## cubic ZnTe
DFT-PBEsol results
K0: 51 GPa
measured: bulk modulus 51 GPa

## HfTiC (Cmmm)
DFT-PBEsol results
K0: 190 GPa

## β-SiC, +2% isotropic strain within the (110) plane
DFT-PBEsol results
K0: 193 GPa
measured: unstrained SiC (β (cubic), F-43m): bulk modulus 224 GPa

## rhombohedral GeTe, 3 GPa
DFT-PBEsol results
K0: 61 GPa
measured: GeTe (R3m) at ambient pressure: bulk modulus 35 GPa (synchrotron powder XRD in a diamond anvil cell)